Computed values

wurtzite BeO (P63mc) by r²SCAN+rVV10 (remark: the highest of several in any direction) → longitudinal-optical (LO) phonon frequency at the Brillouin zone center 1117 cm⁻¹ [experiment: zone-centre LO phonon 1095 cm⁻¹ (wurtzite, single crystal, E1)]
1T-TiSe2 (P-3m1) by OFR2 → second-order elastic constant C33 30.4 GPa, second-order elastic constant C44 11.3 GPa, second-order elastic constant C66 44.1 GPa [experiment: C33 39 GPa, C44 14.3 GPa (trigonal, single crystal, inelastic neutron scattering), C66 39 GPa (trigonal, single crystal, inelastic neutron scattering)]
orthorhombic BaMnF₄ (Cmc2₁, orthorhombic) by LDA → aggregate shear modulus 22.4 GPa, isotropic modulus of elasticity E 60.1 GPa, Poisson's ratio (polycrystalline average) 0.340, second-order elastic constant C11 159 GPa, second-order elastic constant C12 49.0 GPa, second-order elastic constant C13 69.2 GPa
magnetite (Fe₃O₄) by PBE0 → enthalpy of formation -1.74 eV per atom [experiment: formation enthalpy -1118.4 kJ/mol, or -1.6559 eV/atom]
monoclinic Na₇Co₂O₆ (C2/c, monoclinic) by r²SCAN+rVV10 → unit-cell parameter a 14.480 Å, lattice constant b 5.681 Å, unit-cell parameter c 10.459 Å, lattice parameter β 105.45 deg
B2 TiNi by RPBE → aggregate shear modulus 30.4 GPa, isotropic modulus of elasticity E 85.4 GPa, Poisson's ratio (polycrystalline average) 0.404, second-order elastic constant C11 170 GPa, second-order elastic constant C12 138 GPa, second-order elastic constant C13 138 GPa [experiment: Young's modulus 83 GPa (austenite, approximate value), Poisson's ratio 0.33 (austenite, typical value for wire), C11 180 GPa (B2), C12 150 GPa (B2); TiNi (phase not stated): shear modulus 27 GPa (parent (austenite) phase)]
monoclinic Li₃BO₃ (P2₁/c, monoclinic) by HSE06 → εs 6.8 [experiment: static permittivity 5 (ceramic, microwave frequency, sintered at 600 C)]
orthorhombic BeAl₂O₄ (Pnma, orthorhombic) by optB88-vdW → bulk modulus 221 GPa [experiment: bulk modulus 240 GPa (single crystal, aggregate average of measured single-crystal elastic constants)]